cotunnite hafnia, substitutional P impurity at the O site (3-fold site), 1/16 substitution by HSE -> a-axis lattice constant 5.671 Å, b-axis lattice constant 3.343 Å, unit cell dimension c 6.589 Å, mean dopant-site bond length (CN = 3) 2.503 Å, lattice volume change on a per-atom basis 5.191 %
SrAu3Sn2 (space group C2/m) by r²SCAN -> a-axis lattice constant 17.13 Å, b-axis lattice constant 4.863 Å, unit cell dimension c 6.861 Å, density 10.94 g/cm³, average nearest-neighbor distance 2.826 Å, ∠(a, c) of the conventional cell 103.3 deg
Ag9Cu (space group P4/mmm) by r²SCAN -> a-axis lattice constant 2.903 Å, unit cell dimension c 19.84 Å, density 10.27 g/cm³, average nearest-neighbor distance 2.833 Å, shortest interatomic distance 2.679 Å
Bi2Sb2STe5 (space group Cm) by r²SCAN+D3(BJ) -> a-axis lattice constant 7.419 Å, b-axis lattice constant 4.280 Å, unit cell dimension c 20.41 Å
Ti2Sn (space group P63/mmc), substitutional Sb impurity at the Sn site, 12.5% Sb doping by r²SCAN -> a-axis lattice constant 4.732 Å, unit cell dimension c 5.610 Å, mean dopant-site bond length (CN = 11) 2.924 Å, lattice volume change on a per-atom basis -0.099 %
rutile VO2 (space group P42/mnm), S substituting for O, 1 in 16 by r²SCAN -> a-axis lattice constant 4.817 Å, unit cell dimension c 2.880 Å, mean dopant-site bond length (CN = 3) 2.352 Å, lattice volume change on a per-atom basis 13.07 %
KAgCl3 (space group C2/c) by r²SCAN -> a-axis lattice constant 15.69 Å, b-axis lattice constant 4.271 Å, unit cell dimension c 9.854 Å, density 3.027 g/cm³, average nearest-neighbor distance 2.528 Å, ∠(a, c) of the conventional cell 122.7 deg
Sc2Ta3C4 (space group C2/m) by r²SCAN -> a-axis lattice constant 10.53 Å, b-axis lattice constant 3.164 Å, unit cell dimension c 7.884 Å, density 9.824 g/cm³, average nearest-neighbor distance 2.181 Å, ∠(a, c) of the conventional cell 118.8 deg
FeCoPt4Ni4 (space group P4mm) by r²SCAN -> a-axis lattice constant 2.699 Å, unit cell dimension c 17.59 Å, density 14.64 g/cm³, average nearest-neighbor distance 2.570 Å, shortest interatomic distance 2.451 Å
PbCd7S8 (space group Amm2), substitutional As impurity at the S site (site 3 of 4), 6.25% As doping by r²SCAN -> a-axis lattice constant 8.471 Å, b-axis lattice constant 8.416 Å, unit cell dimension c 11.91 Å, mean dopant-site bond length (CN = 4) 2.620 Å, lattice volume change on a per-atom basis 0.084 %
CaCoSi (space group P4/nmm) by r²SCAN -> a-axis lattice constant 3.864 Å, unit cell dimension c 7.682 Å, density 3.679 g/cm³, average nearest-neighbor distance 2.504 Å, shortest interatomic distance 2.257 Å [lab value: a = 3.977, c = 7.089 Å (X-ray diffraction)]
SrCO3 (space group Imm2) by HSE -> a-axis lattice constant 3.846 Å, b-axis lattice constant 6.912 Å, unit cell dimension c 5.200 Å
ReO3-type calcium hexafluorozirconate by HSE -> a-axis lattice constant 8.547 Å, density 2.610 g/cm³, average nearest-neighbor distance 2.041 Å, shortest interatomic distance 2.010 Å [lab value: a = 8.463 Å (295 K, laboratory powder X-ray diffraction)]
Sr3ZnN (space group R-3m), Al substituting for Zn, 1 in 7 by r²SCAN -> a-axis lattice constant 7.407 Å, unit cell dimension c 9.081 Å, mean dopant-site bond length (CN = 12) 3.683 Å, lattice volume change on a per-atom basis 0.226 %
PdPtGe (space group P31m), substitutional Al impurity at the Ge site (next to 6 Pd and 3 Pt), 1/9 substitution by r²SCAN -> a-axis lattice constant 6.588 Å, unit cell dimension c 3.671 Å, mean dopant-site bond length (CN = 9) 2.609 Å, lattice volume change on a per-atom basis -0.263 %
Pb7S2Se2Te3 (space group C2/m) by r²SCAN -> a-axis lattice constant 7.682 Å, b-axis lattice constant 4.435 Å, unit cell dimension c 25.44 Å
MnRh5 (space group P4/mmm) by r²SCAN -> a-axis lattice constant 2.699 Å, unit cell dimension c 11.26 Å
HfZrTiS6 (space group P3m1), substitutional Se impurity at the S site (site 6 of 6), 1/24 substitution by r²SCAN+D3(BJ) -> a-axis lattice constant 3.587 Å, unit cell dimension c 17.42 Å, mean dopant-site bond length (CN = 3) 2.583 Å, lattice volume change on a per-atom basis 0.511 %
KAuHgS2 (space group P-1) by GGA-PBEsol -> a-axis lattice constant 5.469 Å, b-axis lattice constant 6.705 Å, unit cell dimension c 7.309 Å
La3AlN (space group R-3m), substitutional As impurity at the N site, 1/7 substitution by r²SCAN -> a-axis lattice constant 7.328 Å, unit cell dimension c 8.969 Å, mean dopant-site bond length (CN = 6) 2.829 Å, lattice volume change on a per-atom basis 4.832 %
Co4ZnSi3 (space group R3) by GGA-PBEsol -> a-axis lattice constant 6.209 Å, unit cell dimension c 7.829 Å, density 7.344 g/cm³, average nearest-neighbor distance 2.282 Å, average distance between Zn and its 13 nearest neighbours 2.554 Å
CaF2-type uranium dinitride, substitutional C impurity at the N site, 1/32 substitution by GGA-PBEsol -> a-axis lattice constant 5.229 Å, mean dopant-site bond length (CN = 4) 2.280 Å, lattice volume change on a per-atom basis 0.214 %
PbCdSn2Te4 (space group P2/m) by r²SCAN -> a-axis lattice constant 7.734 Å, b-axis lattice constant 4.499 Å, unit cell dimension c 7.788 Å
Ca2LuSbO6 (space group R-3) by r²SCAN -> a-axis lattice constant 5.712 Å, unit cell dimension c 13.85 Å